Crystal  Space group  Case  Functional  Remark  Result  measured
rhombohedral TiBaO3  -  ε_biax = +3% in the (0001) plane  DFT (PBE)  -  cell parameter a 5.921 Å; c 7.058 Å; D_calc 5.422 g/cm³; average distance from each atom to its closest neighbor 2.053 Å; shortest bond length from O to its first coordination sphere 1.863 Å; longest O bond length in the first coordination shell 1.863 Å  unstrained TiBaO3 (R3m): a = 5.655, c = 6.955 Å (diffraction); unstrained TiBaO3 (phase not stated): density = 5.9 g/cm³ (described as isotropic)
wurtzite BP  P63mc  ε_biax = -1% in the (0001) plane  DFT-LDA  without LO-TO splitting  ω_max(Γ) 844 1/cm  unstrained BP (zinc blende, F-43m): highest zone-centre phonon = 794 cm⁻¹ (300 K, Raman scattering)
MoO2Se  P4/mmm  at p = 15 GPa  DFT (PBE)  -  change in cell volume -8.782 %  -
RbSe4I  F-43m  -  MACE-MPA-0 (machine-learned potential)  -  minimum optical phonon frequency ω_min at the Γ point (imaginary modes negative) -106.1 1/cm  -